First-principles data

Crystal; Symmetry; Functional; Result; expt.
Li2PdH2; I4/mmm, no. 139; PET-MAD-S 1.6 (machine-learned potential); ΔHf -0.5 eV per atom; -
ZnO; F-43m, no. 216; PBE; volume per atom 12 Å3/atom; ZnO (P63mc): volume = 11.90 Å³/atom (293 K, diffraction)
fluorite-type SrCl2; -; PBEsol; volume per atom 28 Å3/atom; volume = 28.30 Å³/atom (diffraction)
B2 LuAu; -; PET-OMAD-S (machine-learned potential); "G_Hill 34.34 GPa; aggregate Young's modulus Y (VRH) 92.06 GPa; C11 138.5 GPa; C12 75.14 GPa; C44 36.23 GPa; νH 0.341"; -